r2SCAN-L predicts that Hg2CuTi-type Mn₂CoGe (under biaxial strain of -2.25% in the (001) plane, other dimensions fixed) (remark: doubtful) has a magnetic moment of 0.75 μB/atom. In the lab, unstrained Mn2CoGe (F-43m) shows a saturation moment per atom of 0.7475 μB (polycrystal, 5 K, SQUID). DFT-PBEsol predicts that PuRhAl [No. 189] (remark: not the ground state) has a magnetic moment of 1.68 μB/atom. MS-B86bl predicts that MnCo4Ga3 [Pmmm] (remark: doubtful) has a magnetic moment of 0.61 μB/atom. DFT-PBEsol gives Mg₆MnAs₂ [No. 189] (+0.75% strain applied along the [0001] axis) a magnetic moment of 0.40 μB/atom.